First-principles data

| compound | space group | case | theory | remark | result | observed |
|---|---|---|---|---|---|---|
| VRh | P2/m | -1% biaxial strain in the (001) plane | vdW-DF3-opt2 | - | density of states within about 0.2 eV of the Fermi energy 0.724 states/eV per atom; E(ε) − E(0) 3.990 meV per atom; direction-averaged in-plane stress σ_ip (positive for tension) -4.801 GPa | - |
| ScGe | Cmcm | - | HSE06 | - | density of states within about 0.2 eV of the Fermi energy 0.386 states/eV per atom; ⟨v_F⟩ 5.914 10⁵ m/s | - |
| TiHfGe2 | R-3m, no. 166 | - | PBEsol | - | (ρλ)_avg over directions 35.22 10⁻¹⁶ Ω m²; (ρλ)_ab 41.15 10⁻¹⁶ Ω m²; ρλ along the c-axis 27.34 10⁻¹⁶ Ω m²; Poisson's ratio (Voigt–Reuss–Hill average) 0.347; longitudinal acoustic velocity (polycrystalline average) 4.551 km s⁻¹; polycrystalline shear wave velocity 2.204 km s⁻¹ | - |
| HgCs2GeS4 | C2, no. 5 | - | PET-OMat-S (machine-learned potential) | - | average volume per atom 32.6 Å3/atom | - |
| IrGe2 | Pnnm, no. 58 | - | r²SCAN | - | total EPC strength λ 0.590; 300 K electron mean free path 4.857 nm | - |
| MnGe | P6/mmm, no. 191 | - | r²SCAN | without LO-TO splitting | highest phonon wavenumber at q = 0 (without LO–TO splitting) 338 cm^-1 | - |
| Ga3Zn3Ti | R-3m, no. 166 | - | r²SCAN | - | density of states within about 0.2 eV of the Fermi energy 0.294 states/eV per atom | - |
| Ti2PtS4Se2 | C2/m | - | HSE06+D3(BJ) | - | effective mass of electrons 0.80 mₑ | - |
| Al3VZr2 | R-3m, no. 166 | - | AM05 | - | density of states within about 0.2 eV of the Fermi energy 1.023 states/eV per atom; largest on-site spin moment 0.000 μ_B | - |
| Tl2In3Cl2Br3 | Cm | - | r²SCAN | - | heat of formation -0.95 eV atom⁻¹ | - |
| GaHf5N4 | I4/m, no. 87 | P = 6 GPa | HSE06 | - | density of states within about 0.2 eV of the Fermi energy 0.253 states/eV per atom | - |
| CdMgSSe | P3m1, no. 156 | P = 8 GPa | r²SCAN | - | average volume per atom 22.9 Å3/atom | - |
| BaNiO3 | Pm-3m | - | r²SCAN | - | density of states within about 0.4 eV of the Fermi energy 0.908 states/eV per atom; frequency of the highest optical mode at Γ in the computed cell 390.0 cm^-1; largest on-site spin moment 1.064 μ_B | - |
| PtPd3S4 | Fmmm, no. 69 | - | PBEsol | - | polycrystalline shear wave velocity 1.788 km s⁻¹; Debye characteristic temperature from elastic data 228.8 K | - |
| Mg5S4Te | I-4m2, no. 119 | biaxial ε_∥ = +1.5%, (001) plane | HSE06 | - | strain perpendicular to the (001) plane -2.292 % | - |
| Nb3WSe4Te4 | P3m1, no. 156 | - | HSE06 | - | calculated electronic band gap 0.00 eV | - |
| Ta2Mn | I4/mcm | - | HSE06 | - | density of states within about 0.4 eV of the Fermi energy 0.688 states/eV per atom; spin polarisation of the electronic states near the Fermi level -8.09 %; arithmetic mean of the Voigt and Reuss shear moduli 72.79 GPa; E_VRH 186.5 GPa; single-crystal elastic constant C11 236.0 GPa; single-crystal elastic constant C12 124.2 GPa | - |
| Zn3MgO4 | P-43m, no. 215 | - | r²SCAN | - | mixing energy relative to ZnO and MgO in the F-43m structure -8.136 meV per atom | - |
| MgLiSeI | R3m, no. 160 | - | LDA | - | hole eff. mass (directional harmonic avg.) 0.588 mₑ | - |
| MoHfTe4 | P2, no. 3 | - | rVV10 | - | average volume per atom 28.8 Å3/atom | - |
| zinc-blende BiIn | - | - | r²SCAN | - | lattice thermal conductivity (κ_xx + κ_yy + κ_zz)/3 at 300 K 8.300 W/m-K; average lattice thermal conductivity of the isotopically pure crystal at 300 K 8.306 W/m-K | BiIn (P4/nmm): thermal conductivity = 0.011 W/(cm K) |
| AgNaY2Sr2Se6 | Amm2, no. 38 | - | PBEsol | - | effective mass of electrons 0.61 mₑ | - |
| AuTiZr2 | P4/mmm, no. 123 | - | PBEsol | - | bulk modulus K 125 GPa | - |
| rock-salt AlN | - | biaxial ε_∥ = -3.6%, (001) plane | HISS | - | calculated electronic band gap 6.68 eV | unstrained AlN (phase not stated): band gap = 6.2 eV (extrapolated to 0 K, Varshni fit) |
| RuTa3 | Pm-3n, no. 223 | - | HSE06 | - | density of states within about 0.2 eV of the Fermi energy 0.549 states/eV per atom | - |
| SiO2 | P-3m1 | - | B3PW91 | - | calculated smallest valence-to-conduction band gap at the same k-point 9.012 eV | SiO2 (P42/mnm): optical gap = 8.75 eV (single crystal, 290 K, optical absorption threshold) |
| TlGeI3 | R-3, no. 148 | - | PBEsol | - | bulk modulus K 17 GPa | - |
| Pt2NiRu | Fm-3m, no. 225 | - | r²SCAN | doubtful | average volume per atom 14.2 Å3/atom | - |
| Zr3Nb3C4 | C2 | - | PBEsol | - | bulk modulus K 224 GPa | - |
| B2 MnNi | - | under uniaxial strain of +1.6% in the [110] direction | PBEsol+DMFT | - | maximum long-time d-shell magnetic moment in the paramagnetic phase 3.648 μ_B; largest instantaneous d-shell moment m_inst 3.778 μ_B | - |
| Os2Ca2Si2C | C2/m, no. 12 | - | HSE06 | - | calculated electronic band gap 0.00 eV | - |
| Pb4MgS4Se | R-3m | - | r²SCAN | - | heat of formation -0.84 eV atom⁻¹ | - |